First-principles data

Nb (space group Im-3m), at 6 GPa; PET-OMAD-S (machine-learned potential); polycrystalline shear modulus in the Voigt-Reuss-Hill approximation: 25.33 GPa; Young's modulus (Voigt–Reuss–Hill average): 72.35 GPa; elastic stiffness c11: 222.9 GPa; elastic stiffness c12: 141.1 GPa; elastic stiffness c44: 18.19 GPa; Poisson's ratio (Voigt–Reuss–Hill average): 0.428; vs expt.: Nb (Im-3m): shear modulus 37.2 GPa (293 K, isotropic aggregate); Nb (Im-3m) at ambient pressure: C11 247 GPa (single crystal, 300 K), Poisson's ratio 0.4 (polycrystal, 295 K); Nb (bcc, Im-3m) at ambient pressure: Young's modulus 100 GPa (293 K), C12 135 GPa, C44 28.4 GPa
RuCuTi2 (space group P4/mmm); WC (remark: doubtful: it includes the strain energy of another functional's geometry); formation energy: -0.40 eV/atom
Al-Ru compound AlRu (space group P6₃/mmc, no. 194); DFT-r2SCAN; elastic stiffness c13: 157.6 GPa; elastic stiffness c33: 369.2 GPa; elastic stiffness c44: 124.8 GPa; Poisson's ratio (Voigt–Reuss–Hill average): 0.274; polycrystalline longitudinal sound velocity: 6.792 km/s; transverse elastic wave velocity in the polycrystal: 3.788 km/s; vs expt.: AlRu (Pm-3m): Poisson's ratio 0.28 (polycrystal, experimental column of Table 8)
cubic SrF₂ (space group Fm3̄m, no. 225); DFT (LDA) (remark: without LO-TO splitting); highest phonon wavenumber at q = 0 (without LO–TO splitting): 301 1/cm; vs expt.: highest zone-centre phonon 383 cm⁻¹ (fluorite, 300 K)
HInO2 (space group Pmn21); DFT-PBE; calculated energy band gap: 2.14 eV; vs expt.: optical gap 3.7 eV (at an unstated temperature, by diffuse reflectance, on a powder)
zinc blende BP, -1.5% biaxial strain in the (111) plane; DFT-PBEsol; atomic volume: 11.3 Å³ per atom; vs expt.: unstrained BP (F-43m): volume 11.77 Å³/atom (diffraction)
TiNbCN (space group P4/mmm, no. 123); MACE-MPA-0 (machine-learned potential) (remark: without LO-TO splitting); highest phonon wavenumber at q = 0 (without LO–TO splitting): 525 1/cm
NaSbN₂ (space group R3̄m, no. 166); DFT-PBEsol; Debye temperature Θ_D from the average sound velocity: 511.1 K
CaAl2Si2 (space group P-3m1), on the lattice of SrAl2Si2; PBE+SOC; N(E) within ~0.2 eV of E_F: 0.113 states/eV per atom
Zr-Pd compound ZrPd₂ (space group I4/mmm, no. 139); PET-OMAD-S (machine-learned potential); polycrystalline shear modulus in the Voigt-Reuss-Hill approximation: 41.77 GPa; Young's modulus (Voigt–Reuss–Hill average): 114.9 GPa; elastic stiffness c11: 176.7 GPa; elastic stiffness c12: 158.2 GPa; elastic stiffness c13: 115.4 GPa; elastic stiffness c33: 248.7 GPa
c-BAs, -1.2% biaxial strain in the (001) plane; PET-OMat-S (machine-learned potential); elastic strain energy: 3.962 meV/atom; average in-plane normal stress (+ tensile, − compressive): -3.759 GPa
θ-Al2Cu (space group I4/mcm), at 1.5 GPa; DFT-PBEsol; bulk modulus B_0: 115 GPa; vs expt.: Al2Cu (I4/mcm) at ambient pressure: bulk modulus 113.4 GPa (4.2 K, ultrasonic pulse-echo)